Calculated properties

With r2SCAN, we obtain for an arsenic-for-tellurium substitution (As_Te) (site 7 of 7) in GeBi3SbTe7 (P3m1) (with 4.76% arsenic) a calculated widest gap near the Fermi level of 0.306 eV and a calculated gap between filled and empty levels of 0.000 eV.
Calculations on Al2O3 (R-3) with HSE06 yield a calculated widest gap near the Fermi level of 7.489 eV and a calculated gap between filled and empty levels of 7.489 eV. As measured, Al2O3 (phase not stated) has a band gap of 8.8 eV (approximate).
With r²SCANh, we obtain for a neutral molybdenum-on-tungsten antisite defect (Mo_W) in WMoSe4 (C2/m) (supercell of 24 atoms) a calculated widest gap near the Fermi level of 1.526 eV and a calculated gap between filled and empty levels of 1.526 eV. In the lab, Mo0.5W0.5Se2 (monolayer, P63/mmc) shows an optical gap of 1.57 eV (monolayer, 300 K, photoluminescence).
With B3LYP, we obtain for Suzuki phase Li6MgF8 a calculated widest gap near the Fermi level of 11.10 eV and a calculated gap between filled and empty levels of 11.10 eV.
Calculations on an aluminum-for-zinc substitution (Al_Zn) in CdZnS2 (P3m1) (1 out of 9) with PBE yield a calculated widest gap near the Fermi level of 1.274 eV and a calculated gap between filled and empty levels of 0.000 eV.
With AM05, we obtain for trirutile MgSb2O6 a calculated widest gap near the Fermi level of 1.407 eV and a calculated gap between filled and empty levels of 1.407 eV. In the lab, it shows an optical gap of 4.05 eV (the middle of three measurements from 3.86 to 4.3 eV, at an unstated temperature).
Calculations on Mg3CdZn2O6 (P3m1) with PBE yield a calculated widest gap near the Fermi level of 1.034 eV and a calculated gap between filled and empty levels of 1.034 eV.
With r²SCAN+rVV10, we obtain for CuInO2 (P6_3/mmc) (-3.6% biaxial strain in the (0001) plane) a calculated widest gap near the Fermi level of 0.675 eV and a calculated gap between filled and empty levels of 0.675 eV.